Calculated properties

r2SCAN gives Ta2WMo3 intermetallic (P4/mmm) a crystallographic density D_x of 14.10 g/cm3, a mean NN distance of 2.758 angstrom, a unit-cell parameter a of 3.196 angstrom, a lattice parameter c of 9.612 angstrom and a W-site bond length averaged over the 8 nearest neighbours of 2.742 angstrom.
r2SCAN predicts that GeS2 (P21/c) (remark: doubtful: it includes the strain energy of another functional's geometry) has a ΔH_f of -0.40 eV/atom. As measured, GeS2 (phase not stated) has a formation enthalpy of -0.4332 eV/atom (298 K).
PBEsol+SOC predicts that Ti5Rh3 intermetallic (P4/mmm) has a density of states within about 0.2 eV of the Fermi energy of 0.786 states/eV per atom.
LDA predicts that Zn3MgSe3Te (Amm2) (ε_biax = -3% in the (001) plane) has a strain energy per atom of 10.19 meV per atom and a mean in-plane stress σ_∥ (positive = tensile) of -2.298 GPa.
PET-OMat-S (machine-learned potential) gives calcium magnesium aluminum selenide (Ca2MgAl2Se6) (P1) a polycrystalline shear modulus in the Voigt-Reuss-Hill approximation of 10.74 GPa, an aggregate Young's modulus Y (VRH) of 28.32 GPa, a maximum zone-centre vibrational frequency of the computational cell of 376.1 cm⁻¹, a VRH Poisson's ratio of 0.318, a polycrystalline longitudinal sound velocity of 3.595 km s⁻¹ and a polycrystalline transverse sound velocity of 1.856 km s⁻¹.
r2SCAN+D4 predicts that CdZnSi2P3As (P1) (remark: doubtful: it includes the strain energy of another functional's geometry) has a ΔH_f of -0.30 eV/atom.
PET-OMat-S (machine-learned potential) predicts that ScAlSn intermetallic (I4/mmm) has a polycrystalline shear modulus in the Voigt-Reuss-Hill approximation of 26.95 GPa, an aggregate Young's modulus Y (VRH) of 71.40 GPa, an elastic constant C11 of 110.0 GPa, an elastic constant C12 of 57.55 GPa, an elastic constant C13 of 33.18 GPa and an elastic constant C33 of 142.7 GPa.
PBEsol predicts that SrPtO3 (Cmcm) (remark: doubtful) has a static k value of 12.7.
MS-B86bl predicts that AlB2-type TiB2 has a calculated electronic band gap of 0.00 eV. Experiment gives it a band gap of 0 eV (a metal, no gap).
optB86b-vdW gives scandium aluminum boride (ScAl2B6) (P6/mmm) a V/N of 9.0 A^3/atom.
PBEsol predicts that Ag2CoSn (P63/mmc) (remark: doubtful) has a maximum spin magnetic moment on a single atom of 0.302 Bohr magnetons.
PBEsol+D3(BJ) gives Sr3Na3AsSb2 (P-62m) a ΔH_f of -0.89 eV/atom.
PBEsol+SOC gives YPt3P (P4mm) (remark: doubtful: it includes the strain energy of another functional's geometry) a ΔH_f of -1.01 eV/atom.
PBEsol predicts that Mg3BN3 (P4/mmm) (uniaxial strain ε = +1.2% along [001]) has a V/N of 10.7 A^3/atom. In the lab, unstrained Mg3BN3 (P63/mmc) shows a volume of 12.46 Å³/atom (diffraction).
HSE06 gives VNb4CN4 (P-6m2) a calculated electronic band gap of 0.00 eV.
r2SCAN gives rubidium potassium silver selenide (RbK3Ag4Se4) (I4mm) a V/N of 26.7 A^3/atom.
PBEsol predicts that lead cadmium tin sulfide (PbCdSnS3) (P3m1) (ε_biax = -1.5% in the (0001) plane) (remark: doubtful: the gap is so narrow that the bands may be crossed or inverted) has a calculated electronic band gap of 0.11 eV.
HSE06 gives FeNaO6I (P312) a calculated electronic band gap of 3.03 eV.
r2SCAN predicts that SnZn2SiAs4 (I-4) has a calculated electronic band gap of 0.98 eV.
HSEsol gives ScMo5 intermetallic (C2/m) (ε_biax = +0.75% in the (001) plane) a V/N of 15.9 A^3/atom.
r2SCAN+rVV10 gives Ti2VSe4Te2 (C2/m) a Ti-site bond length averaged over the 6 nearest neighbours of 2.613 angstrom.
HSE06 gives 1T-PdSe2 (P-3m1) (at 20 GPa) (remark: without LO-TO splitting) a maximum zone-center phonon frequency (no LO-TO splitting) of 275 cm⁻¹. Experiment gives PdSe2 (orthorhombic puckered pentagonal layered, Pbca) at ambient pressure a highest zone-centre phonon of 271.5 cm⁻¹ (300 K, Raman).
HSE06 predicts that BeCd3N2O (P4/mmm) has a calculated electronic band gap of 0.00 eV.
PBEsol+D3(BJ) gives cesium rubidium thallium chloride (Cs2RbTlCl4) (I4/mmm) (uniaxial strain ε = +2% along [001]) a V/N of 36.3 A^3/atom.